HSE06 run on triclinic AgTaF8 (P-1) finished: calculated band gap = 1.84 eV
r²SCAN run on tetragonal Ti3Ru5B2 (P4/mbm) finished: ΔH_f = -0.67 eV/atom
HSE06 run on orthorhombic Si5Se2S8 (Ibam) finished: calculated band gap = 3.17 eV
r²SCAN+rVV10 run on tetragonal AgCuIn2Te4 (I-42m) finished: net magnetization = 0.00 μ_B/atom
r²SCAN run on tetragonal Pt2Ag2B (P4/mbm) finished: net magnetization = 0.00 μ_B/atom
r²SCAN+rVV10 run on orthorhombic Cs2HgInBi2 (Ibam) finished: rigidity modulus = 7 GPa, modulus of elasticity = 18 GPa
r²SCAN run on triclinic BeIn2SiS4 (P-1) finished: ΔH_f = -0.72 eV/atom
r²SCAN+rVV10 run on hexagonal (CO2)(BCl3) (P63/mmc) finished: mean atomic volume = 22.4 Å3/atom
r²SCANh run on orthorhombic CdSiAs2 (Pna21) finished: calculated smallest valence-to-conduction band separation at the same k-point = 1.74 eV, ρ_calc = 5.05 g/cm³, formation energy with respect to competing phases = -48 meV per atom; vs lab value: CdSiAs2 (chalcopyrite, I-42d): band gap 1.55 eV (at Γ), density 5.12 g/cm³ (298 K, X-ray)
a learned potential, on a structure that the potential relaxed and DFT didn't run on Ni7Cu6AlGe2 (Pmmm) finished: equilibrium volume V_0 from ML force field relaxation only (no DFT relaxation) = 11.39 Å3/atom, MLFF formation energy E_form of the MLFF-optimised structure without DFT re-optimisation = -0.216 eV/atom, ΔE_MLIP vs. competing phases (MLIP-relaxed, not DFT-relaxed) = 34 meV per atom
r²SCAN+rVV10 run on AgHg2InS4 (Cm) finished: mean atomic volume = 24.9 Å3/atom
PET-MAD run on Sn4Os3O14 (Cmmm), (100) surface finished: non-dissociative H2O adsorption energy for structures optimised and evaluated with a machine-learning interatomic potential = -1.04 eV
HSE06 run on orthorhombic CuGaO2 (Pna21), non-spin-polarized finished: calculated band gap = 1.14 eV; vs lab value: CuGaO2 (Pna21): band gap 1.47 eV (powder, diffuse reflectance absorption edge)
r²SCAN+rVV10 run on orthorhombic LaReO4(CO3) (Iba2), (010) facet finished: VBM depth below vacuum = 8.32 eV
r²SCAN run on NdB3C3 (Pm-3n), (111) surface finished: surface energy σ = 0.78 J/m^2
r²SCAN run on orthorhombic LiCuAl2S4 (Pmn21) finished: K_0 = 66 GPa